Calculated properties

PET-MAD-S 1.6+D3(BJ) (machine-learned potential) predicts that In4P3Sb (Amm2) (remark: without LO-TO splitting) has a maximum zone-center phonon frequency (no LO-TO splitting) of 313 cm^-1.
hybrid DFT (HSE06) predicts that ZrAuIn (F-43m) (remark: doubtful: it includes the strain energy of another functional's geometry) has a ΔE_f of -0.6 eV/atom.
HSE12s predicts that ZrTi2SnS8 (P2/m) (+0.75% isotropic strain within the (001) plane) has a calculated smallest direct gap of 1.284 eV.
RPA@r²SCAN gives NaCuC2 (P4/mmm) a ΔE_f of 0.2 eV/atom.
PBEsol on HSE06 bands + spin-orbit coupling predicts that Li2BaSrSb2 (P-3m1) has a direction-averaged μ_e at room temperature of 56.39 cm2/V·s, an electron mobility (⊥ c, 300 K) of 72.14 cm2/V·s, an electron mobility along the c axis at room temperature of 24.89 cm2/V·s, an orientation-averaged mobility of holes at room temperature of 146.2 cm2/V·s, a basal-plane hole mobility at room temperature of 123.3 cm2/V·s and a c-axis hole mobility at room temperature of 191.8 cm2/V·s.
DFT (LDA) predicts that In5AlP2As4 (R3) has a ΔE_f of -0.3 eV/atom.
LAK gives ZrPd2P2 (P-3m1) an average DOS within approximately ±0.2 eV of the Fermi level of 0.658 states/eV per atom.
DFT (r2SCAN) gives Nb3Ru4Cu (I4/mmm) (-2.4% isotropic strain within the (001) plane) a lowest optical phonon frequency at Γ (imaginary shown as negative) of 112.1 cm^-1.
GFN1-xTB (tight binding) gives gamma-Si3N4 (Fd-3m) (+4.5% uniaxial strain along [111]) a calculated E_gap of 4.0 eV. As measured, unstrained Si3N4 (cubic spinel, Fd-3m) has a band gap of 4.8 eV (powder, soft X-ray absorption and emission spectroscopy).
hybrid DFT (HSE06) gives BeZnTe2 (R3m) (under biaxial strain of +2.4% in the (0001) plane, other dimensions fixed) a calculated E_gap of 2.8 eV.
DFT (LDA) gives Mn9Co2Pt (P-3m1) (remark: doubtful: it includes the strain energy of another functional's geometry) a ΔE_f of 0.0 eV/atom.
DFT (r2SCAN) predicts that OsGa3 (P4_2/mnm) (remark: without LO-TO splitting) has a maximum zone-center phonon frequency (no LO-TO splitting) of 308 cm^-1.
rVV10 predicts that AgNCO (Cmcm) has a lowest optical phonon frequency at Γ (imaginary shown as negative) of 24.58 cm^-1.
MACE-MPA-0 (machine-learned potential) gives Pt7Ni (Fm-3m) (-1% isotropic strain within the (001) plane) a lowest optical phonon frequency at Γ (imaginary shown as negative) of 64.57 cm^-1.
SevenNet-l3i5 (machine-learned potential) gives Ba2SrTiSn2O9 (P-3m1) a mean atomic volume of 14 A^3/atom.
Stillinger-Weber (force field) predicts that cadmium telluride (CdTe) (at p = 1 GPa) has a mean atomic volume of 33 A^3/atom. When CdTe (F-43m) at ambient pressure is measured, the volume is 34.01 Å³/atom (diffraction).
PET-OMat-S (machine-learned potential) gives manganese monoxide (MnO) (R3m) (remark: doubtful: it relaxed to a cell whose proportions differ from the given one's by over 8%) a mean atomic volume of 14 A^3/atom. In experiments on MnO (Fm-3m), the volume is 10.98 Å³/atom (diffraction).
DFT (r2SCAN) predicts that Au2Ni2SnSb (I4mm) has a mass density of 11.85 g/cm^3, a mean nearest-neighbor separation of 2.667 Å, a lattice constant a of 4.138 Å, a cell length c of 12.30 Å and an average distance from the Ni site to its 12 nearest neighbors of 2.757 Å.
hybrid DFT (HSE06) predicts that SrPbNb2O8 (C2/m) has an average distance from the Pb site to its 6 nearest neighbors of 2.148 Å.
MACE-MPA-0 (machine-learned potential) predicts that Cs3BS2O (Pm) has a mean atomic volume of 47 A^3/atom.
r²SCAN+SOC predicts that Au2In2PdSb (R3m) (remark: doubtful: it includes the strain energy of another functional's geometry) has a ΔE_f of -0.2 eV/atom.
hybrid DFT (HSE06) gives PbSn2S3 (P-3m1) (at the lattice parameters of PbSn2Se3) a calculated smallest direct gap of 0.381 eV.
DFT-PBEsol gives Ag2SnS2Se (Cmc2_1) a lowest optical phonon frequency at Γ (imaginary shown as negative) of 25.37 cm^-1, a direction-averaged lattice contribution to the thermal conductivity at room temperature of 0.538 W m-1 K-1 and a κ_l,avg (300 K, no isotope scattering) of 0.539 W m-1 K-1.
DFT-PBEsol predicts that Cs3ZnF6 (P-1) has a lowest optical phonon frequency at Γ (imaginary shown as negative) of 32.04 cm^-1.